Ga2S5Zn2 in P-3m1, No. 164 was studied in r²SCAN+D3(BJ) (remark: doubtful), where its CBM effective mass equals 0.22 m_e.

Ba2Br2CN2 in C2/m, No. 12 (ε_biax = -1.5% in the (001) plane) was studied in r2SCAN, where its computed minimum direct band gap equals 4.516 eV.

Within HSE06, Al4C2Fe3MnY2 in Fmmm, No. 69 is found to have a computed VBM–CBM gap of 0.0 eV.

ScIrGa2 in Cmcm (at 4.5 GPa) was studied in PET-OMat-S (machine-learned potential) (remark: without LO-TO splitting), where its highest-frequency Γ mode without LO–TO splitting equals 237 cm-1.

Within PBEsol, As2BaCoRu in I-4m2, No. 119 is found to have a formation enthalpy of -0.7 eV atom⁻¹.

AgCaKSSe in P-1, No. 2 was studied in PBEsol, where its hole effective mass mh* harmonically averaged over directions equals 2.015 m_e, its isotropic shear modulus μ (Hill approximation) equals 8.60 GPa, its Young's modulus (Voigt–Reuss–Hill average) equals 22.22 GPa, its polycrystalline Poisson's ratio ν (Hill average) equals 0.291 and its vL (polycrystal) equals 2.942 km s⁻¹.

Ca4P2ClBr in P2/m (on the lattice of Sr4P2ClBr) was studied in HSE06, where its computed VBM–CBM gap equals 2.5 eV.

beta1-Cu3Al in Fm-3m was studied in optPBE-vdW, where its lowest zone-center optical phonon frequency (negative if imaginary) equals 149.4 cm-1.

HgMgS4Zn2 in R3m, No. 160 (ε_biax = +2.4% in the (0001) plane) was studied in PET-MAD-S 1.6+D3(BJ) (machine-learned potential), where its volume per atom equals 22 Å³ per atom.

Within HISS, D1a MoNi4 (ε_biax = -1.5% in the (001) plane) is found to have a computed VBM–CBM gap of 0.0 eV. As measured, unstrained MoNi4 (I4/m) has a band gap of 0 eV (metallic, no gap).

Within r2SCAN, PtRhAl2 in Fm-3m is found to have a density of states within about 0.2 eV of the Fermi energy of 0.609 states/eV per atom and a Fermi-surface average of vF of 5.100 10⁵ m/s.

Within r2SCAN, Ba2MgCu in R3m is found to have a lowest zone-center optical phonon frequency (negative if imaginary) of 40.00 cm-1.

Within r²SCAN+D3(BJ), rhombohedral MoS2 (remark: without LO-TO splitting) is found to have a highest-frequency Γ mode without LO–TO splitting of 471 cm-1. Experimentally, MoS2 (P63/mmc) has a highest zone-centre phonon of 470 cm⁻¹ (300 K, infrared reflectivity).

Within GW (G₀W₀@PBEsol), AlNbO4 in P2/c, No. 13 is found to have a computed VBM–CBM gap of 4.9 eV.

NbNi2O7P in Cm, No. 8 was studied in PBEsol (remark: not the ground state; doubtful), where its CBM effective mass equals 2.01 m_e.

AuFePd2 in P4/mmm, No. 123 was studied in PBEsol (remark: doubtful), where its Fermi-surface average of vF equals 4.637 10⁵ m/s.

Within rev-vdW-DF2+U, CaNi4O8 in R-3m, No. 166 (uniaxial [0001] strain of -1.5%) is found to have a maximum local spin moment of 1.730 Bohr magnetons.

Si6Ta2W in C222, No. 21 was studied in r2SCAN, where its volume per atom equals 14 Å³ per atom.

Within PET-OMAD-S+D3(BJ) (machine-learned potential), S3Se3TiZr in Pm, No. 6 is found to have a bulk modulus of 51 GPa.

Within WC, Ta4Ti in R-3m, No. 166 is found to have a computed VBM–CBM gap of 0.0 eV.

Within LDA, Al2AuZr in P4/mmm, No. 123 (remark: without LO-TO splitting) is found to have a highest-frequency Γ mode without LO–TO splitting of 329 cm-1.

Within HSE06, Pb4CdS5 in I4 is found to have a computed VBM–CBM gap of 1.5 eV.

ordered Ga0.5Al0.5Sb in I-42d, No. 122 was studied in PBEsol (remark: doubtful), where its CBM effective mass equals 0.05 m_e.

Within MACE-MPA-0 (machine-learned potential), KBeAs in P-6m2 is found to have a lowest zone-center optical phonon frequency (negative if imaginary) of 99.94 cm-1.